{"formula": "NiVTa", "sg": "Amm2", "xc": "r²SCAN", "volume [Å³ per atom]": 13.7}
{"formula": "URaO3", "sg": "Imma", "xc": "r2SCAN+U", "volume [Å³ per atom]": 17.9}
{"formula": "C14H17NO", "sg": "P-1", "xc": "r2SCAN+rVV10", "volume [Å³ per atom]": 8.3}
{"formula": "ZrBr2Cl2", "sg": "P2/c", "xc": "r2SCAN+rVV10", "volume [Å³ per atom]": 30.1}
{"formula": "Ni12Mn3Sb", "sg": "P4/mmm", "xc": "r²SCAN", "volume [Å³ per atom]": 11.6}
{"formula": "VTlK2Te4", "sg": "I-42m", "xc": "r2SCAN+rVV10", "volume [Å³ per atom]": 35.3}
{"formula": "Ba2Pt8P", "sg": "Amm2", "xc": "r²SCAN", "volume [Å³ per atom]": 19.4}
{"formula": "Ir5Zr4Y", "sg": "P4/mmm", "xc": "r²SCAN", "volume [Å³ per atom]": 18.4}
{"formula": "AlHf4N2", "sg": "Cmcm", "xc": "r²SCAN", "volume [Å³ per atom]": 15.1}
{"formula": "CaGeF", "sg": "R-3m", "xc": "r²SCAN", "volume [Å³ per atom]": 18.3}
{"formula": "Bi6In12Sr", "sg": "R-3", "xc": "r2SCAN+rVV10", "volume [Å³ per atom]": 29.6}
{"formula": "Sn4AgRh3La2", "sg": "P-4m2", "xc": "r²SCAN", "volume [Å³ per atom]": 22.5}
{"formula": "NaV2O4", "sg": "C2/c", "observed": "volume = 11.58 Å³/atom (293 K, diffraction)", "xc": "r2SCAN+U", "volume [Å³ per atom]": 11.9}
{"formula": "AuLiC2", "sg": "P-6m2", "xc": "r²SCAN", "volume [Å³ per atom]": 16.1}
{"formula": "AlPt2ScBa", "sg": "I-4m2", "xc": "r²SCAN", "volume [Å³ per atom]": 22.5}
{"formula": "FeGeAsO", "sg": "Pmc21", "xc": "r²SCAN", "volume [Å³ per atom]": 17.9}
{"formula": "CuRa2Cl6", "sg": "P21/c", "xc": "r2SCAN+rVV10", "volume [Å³ per atom]": 28.9}
{"formula": "Y2ScCrS6", "sg": "P21/c", "xc": "r²SCAN", "volume [Å³ per atom]": 20.1}
{"formula": "Y3AgGa3", "sg": "C2/m", "xc": "r²SCAN", "volume [Å³ per atom]": 22.7}
{"formula": "Mn5B6", "sg": "Cmmm", "xc": "r²SCAN", "volume [Å³ per atom]": 8.2}
{"formula": "C14H10N2O2", "sg": "P-1", "xc": "r2SCAN+rVV10", "volume [Å³ per atom]": 9.3}
{"formula": "Y6GeSb2Se3", "sg": "C2/m", "xc": "r2SCAN+rVV10", "volume [Å³ per atom]": 26.0}
{"formula": "NdSmBr3", "sg": "C2/m", "xc": "r2SCAN+rVV10", "volume [Å³ per atom]": 31.4}
{"formula": "MoTa6", "sg": "R-3m", "xc": "r²SCAN", "volume [Å³ per atom]": 17.6}
{"formula": "Sr7Ba2", "sg": "P-3m1", "xc": "r²SCAN", "volume [Å³ per atom]": 58.5}
{"formula": "Li4RhGeO6", "sg": "C2", "xc": "r²SCAN", "volume [Å³ per atom]": 8.7}
{"formula": "PdLuLiSi", "sg": "F-43m", "xc": "r²SCAN", "volume [Å³ per atom]": 15.9}
{"formula": "VRhRbCl6", "sg": "P312", "xc": "r2SCAN+U+rVV10", "volume [Å³ per atom]": 27.4}
{"formula": "CdAuYb", "sg": "Pnma", "observed": "volume = 23.12 Å³/atom (diffraction)", "xc": "r²SCAN", "volume [Å³ per atom]": 22.9}
{"formula": "ScPtCu", "sg": "Cmcm", "xc": "r²SCAN", "volume [Å³ per atom]": 16.3}
{"formula": "Cr2NiS4", "sg": "Fd-3m", "xc": "r²SCAN", "volume [Å³ per atom]": 16.8}
{"formula": "IrRhCa2N2", "sg": "Pmmm", "xc": "r²SCAN", "volume [Å³ per atom]": 16.3}